First-principles data

Task: estimate the r2SCAN result for Rh4Ir2In2BC [I4/mmm] (on the lattice of Rh4Ni2In2BC).
Answer: density of states within about 0.2 eV of the Fermi level 0.462 states/eV per atom

Task: estimate the rev-vdW-DF2 result for ordered WSSe0.5Te0.5 [P3m1] (-1% biaxial strain in the (0001) plane).
Answer: computed band gap 0.72 eV

Q: What does WC give for ZrNbO4 [R-3m] (-1% uniaxial strain along [0001])?
A: The density of states within about 0.2 eV of the Fermi level is 1.006 states/eV per atom.

Q: What does r2SCAN give for Fe2Ni9Sn [P4/mmm]?
A: The volume is 11.4 Å³/atom.

Q: What does r2SCAN+D3(BJ) give for C30H36Br2N2O4 [P-1]?
A: The lowest optical phonon at the zone centre (negative if imaginary) is 29.89 cm⁻¹.

Q: What does r2SCAN give for HfCoSi [Pnma] (+3.6% shear strain between [001] and [100])?
A: The density of states within about 0.4 eV of the Fermi level is 0.641 states/eV per atom, the energy relative to the unstrained cell is 7.319 meV/atom and the shear stress is 4.509 GPa.

Task: estimate the LDA result for RhNiSi3Ge [P2/m] (remark: doubtful: the average over energy may be far from the value at the Fermi level itself, and can even change the other way).
Answer: density of states within about 0.4 eV of the Fermi level 0.274 states/eV per atom

Q: What does r2SCAN give for ordered Hf0.5Zr0.5Si0.5Ge0.5 [P21/m]?
A: The volume is 17.8 Å³/atom.

Q: What does SevenNet-l3i5 (machine-learned potential) give for CdSnAs2 [Ama2]?
A: The volume is 29.7 Å³/atom.

Q: What does r2SCAN give for delta′-NbN [P63/mmc] (+3% uniaxial strain along [11-20])?
A: The volume is 10.8 Å³/atom.
As measured, unstrained NbN (P63/mmc) has a volume of 10.55 Å³/atom (diffraction).

Task: estimate the HSE06 result for ordered In0.125Ga0.125Al0.75P [Cm].
Answer: volume 21.0 Å³/atom

Q: What does r2SCAN give for ordered Cr3Sn0.5Si0.5 [R-3]?
A: The lattice constant a is 6.552 Å, the lattice constant c is 8.026 Å and the density is 7.660 g/cm³.